Calculated properties

β-silicon nitride (space group P63/m), under uniaxial strain of +1.5% in the [11-20] direction
functional: MACE-MPA-0+D3(BJ) (machine-learned potential)
E_strained − E_unstrained: 2.431 meV per atom
σ_uniaxial (tensile > 0): 5.026 GPa

CdHg2Te3 (space group C2)
functional: PBE
lattice parameter a: 7.904 Å
b lattice parameter: 4.937 Å
lattice parameter c: 10.55 Å
density ρ: 7.253 g/cm^3
average distance from each atom to its closest neighbor: 2.740 Å
conventional unit-cell parameter β: 94.73 degrees

tetragonal In2CuLiSe4 (space group I-4), (001) biaxial strain, ε = -1.5%
functional: MS2
hole effective mass mh* harmonically averaged over directions: 0.302 m_0

rhombohedral GaInO3 (space group R-3), (0001) biaxial strain, ε = -1.6%
functional: MACE-MPA-0 (machine-learned potential)
E_strained − E_unstrained: 6.568 meV per atom
average in-plane stress (tensile positive): -5.792 GPa

tetragonal CaGe4S5 (space group I4/mmm)
functional: vdW-DF-C09
E_f: -0.9 eV per atom

monoclinic HgAgAsS3 (space group Cc), (010) biaxial strain, ε = +1.6%
functional: SevenNet-0 (machine-learned potential)
mean atomic volume: 24 A^3/atom
observed: unstrained HgAgAsS3 (Cc): volume 21.86 Å³/atom (diffraction)

cubic silver oxide (space group Pn-3m)
functional: HSE03
theoretical minimum direct band gap: 0.988 eV
observed: band gap 1.2 eV (300 K)

monoclinic W2ZnCdO8 (space group P2), (010) biaxial strain, ε = +1.5%
functional: PBEsol
E_strained − E_unstrained: 3.373 meV per atom
average in-plane stress (tensile positive): 3.241 GPa

rhombohedral GaBAsSb (space group R3m)
functional: LDA
mean density of states in a window of roughly ±0.2 eV centred on EF: 0.342 states/eV per atom
avg. Fermi velocity vF: 9.207 10⁵ m/s

high-temperature tetragonal niobium oxyphosphate
functional: PET-OMat-S (machine-learned potential)
mean atomic volume: 13 A^3/atom
observed: NbPO5 (P4/n): volume 11.97 Å³/atom (298 K, diffraction)

tetragonal GePbCSn (space group P-4m2), (001) biaxial strain, ε = -2.4%
functional: LDA
theoretical band gap: 0.0 eV

rock salt barium sulfide
functional: PW91
mean atomic volume: 34 A^3/atom
observed: volume 32.58 Å³/atom (diffraction)